First-principles data

Formula & Space group & Case & Theory & Remark & Result & experiment \\
\hline
Hf₂ZrGeO₈ & Pmm2, no. 25 & - & GGA-PBEsol & - & atomic volume 11 Å³ per atom & - \\
Fe₂PtNi₉ & P4/mmm, no. 123 & - & MACE-MPA-0 (machine-learned potential) & - & minimum optical phonon frequency ω_min at the Γ point (imaginary modes negative) 91.30 cm⁻¹ & - \\
low cristobalite (SiO₂) & - & (110) in-plane biaxial strain of +1% & LDA & - & atomic volume 14 Å³ per atom & unstrained SiO2 (P41212): volume 14.27 Å³/atom (diffraction) \\
ZrOS & P2₁3, no. 198 & - & GGA-PBEsol & without LO-TO splitting & top zone-centre optical mode 584 cm⁻¹ & - \\